DFT results

Task: estimate the SevenNet-l3i5 (machine-learned potential) result for Rb$_2$BaSrSb$_2$ (#115).
Answer: formation energy -0.7 eV/atom

Q: What does optB88-vdW give for InGe2SbSe5 (P3m1)?
A: The volume is 27 Å³/atom.

Task: estimate the HSE06 hybrid DFT result for CaScTiPt$_2$ (#119).
Answer: bulk modulus 107 GPa

Task: estimate the DFT-LDA result for 4H-Ag (#194).
Answer: volume 16 Å³/atom
Measurements on it find a volume of 18.04 Å³/atom (diffraction).

Q: What does DFT (PBEsol) give for Al$_3$P$_2$As (#21)?
A: The formation energy is -0.5 eV/atom.

Q: What does DFT-LDA give for ZnSbO$_2$I (#11)?
A: The calculated smallest direct gap is 1.989 eV.

Task: estimate the DFT (PBEsol) result for RuPdSi (#216).
Answer: elastic constant C44 42.58 GPa, Poisson's ratio (Hill average) 0.356, longitudinal speed of sound in a polycrystal 5.852 km/s, transverse speed of sound in a polycrystal 2.764 km/s and elastic Debye temperature 378.7 K

Q: What does r2SCAN meta-GGA give for beta-cristobalite SiO$_2$ (#122) (under uniaxial strain of +2% in the [100] direction) (remark: without LO-TO splitting)?
A: The highest zone-center phonon is 1149 cm-1.
Measurements on unstrained SiO2 (P42/mnm) find a highest zone-centre phonon of 966.2 cm⁻¹ (Raman).